Simulation summary

tetragonal V2Se5 (I4/mmm) by r2SCAN → formation energy -0.2 eV per atom
tetragonal BaNiS2 (P4/nmm) by r2SCAN → near-Fermi-level density of states (DOS, window half-width ≈ 0.2 eV) 0.396 states/eV per atom
orthorhombic RbTiOSe (Pmm2) by PBE → near-Fermi-level density of states (DOS, window half-width ≈ 0.2 eV) 0.449 states/eV per atom, Fermi-surface average of vF 1.725 10⁵ m/s, degree of spin polarisation around EF 98.11 %, max. atomic spin moment ms 0.802 μ_B
rhombohedral ordered In0.4Ga0.6N (R3m) by SevenNet-l3i5 (machine-learned potential) → mean atomic volume 13 A^3/atom
tetragonal ordered PbHf0.5Zr0.5O3 (I4mm), -2% equibiaxial strain in (110) by r2SCAN → out-of-plane strain ε⊥ for the (110) orientation 1.321 %
rutile SnO2 (P42/mnm), at 4 GPa by LDA → calculated direct band gap 1.339 eV [measured: SnO2 (P42/mnm): band gap = 3.5 eV (n-type electrode)]
SrCdOsO4 (I4mm) by MACE-MPA-0 (machine-learned potential) → min. optical phonon freq. at Γ (imag. as negative) -105.3 cm^-1
orthorhombic ordered Hf0.25Zr0.25Ti0.5N (Pmm2) by LAK → calculated VBM–CBM gap 0.0 eV
cubic SrTiO3 (Pm-3m), +2.4% uniaxial strain along [111] by SevenNet-0 (machine-learned potential) → energy difference ΔE with respect to the unstrained lattice 5.252 meV atom⁻¹, uniaxial stress σ (positive in tension) 5.716 GPa
ilmenite CdTiO3 (R-3) by rev-vdW-DF2 (remark: doubtful) → harmonic mean of the directional hole effective masses 1.449 m_0
rhombohedral MgY4ScIr2 (R-3m) by PET-OMat-S (machine-learned potential) → elastic modulus C44 23.09 GPa, Poisson's ratio (Voigt–Reuss–Hill average) 0.363, polycrystalline longitudinal sound velocity 3.805 km s⁻¹, S-wave velocity of the polycrystalline material 1.765 km s⁻¹, θD from the mean sound velocity 209.0 K
KCO2 (Pbam) by PBE → a 6.202 angstrom, lattice parameter b 11.06 angstrom, c 3.499 angstrom, mass per unit volume 2.300 g/cm3, mean NN distance 1.662 angstrom, min. O–1NN distance 1.264 angstrom [measured: a = 6.116, b = 10.912, c = 3.44 Å (diffraction, on the paper's own axes)]
hexagonal Ti4AlGeC2 (P-6m2), +1.2% equibiaxial strain in (0001) by PET-OMat-S (machine-learned potential) → mean atomic volume 14 A^3/atom
MoTe2, 2D form, uniaxial ΔL/L0 = +3% along the in-plane direction orthogonal to a shortest lattice vector by LDA → electron affinity 4.1 eV
ordered W0.5Mo0.5S2, 2D form, ΔL/L0 = +2% along the in-plane direction orthogonal to a shortest lattice vector, other dimensions clamped by MS2 → electron affinity 4.5 eV
ZrWNi (Imma), no spin by r2SCAN → near-Fermi-level density of states (DOS, window half-width ≈ 0.4 eV) 1.144 states/eV per atom, total energy relative to the FM-initialised calculation 34.54 meV per Ni atom
hexagonal B3N2Sb (P63/mmc) by rVV10 (remark: without LO-TO splitting) → ω_max(Γ) 1208 cm^-1
monoclinic ordered Ge0.375Si0.625 (Cm), +3% equibiaxial strain in (100) by PBEsol → calculated VBM–CBM gap 0.0 eV
hexagonal TiSiC2 (P63mc), -2% equibiaxial strain in (0001) by PET-MAD-S 1.6 (machine-learned potential) → min. optical phonon freq. at Γ (imag. as negative) 118.4 cm^-1
hexagonal WVSe4 (P-6m2) by PBE+D3(BJ) → near-Fermi-level density of states (DOS, window half-width ≈ 0.2 eV) 0.258 states/eV per atom, degree of spin polarisation around EF -30.96 %, max. atomic spin moment ms 0.846 μ_B
tetragonal Ga2AlPAs2 (I-4m2) by GFN1-xTB (tight binding) → mean atomic volume 23 A^3/atom
hexagonal ZnS (P63mc), -1.6% equibiaxial strain in (0001) by PBEsol → energy difference ΔE with respect to the unstrained lattice 5.564 meV atom⁻¹, mean in-plane normal stress in the tension-positive convention -2.666 GPa
wurtzite InN (P63mc) by HSE06 → calculated VBM–CBM gap 0.5 eV [measured: band gap = 0.7 eV (approximate)]
Ti3V3Al2C4 (P-3m1) by PBE → formation energy -0.7 eV per atom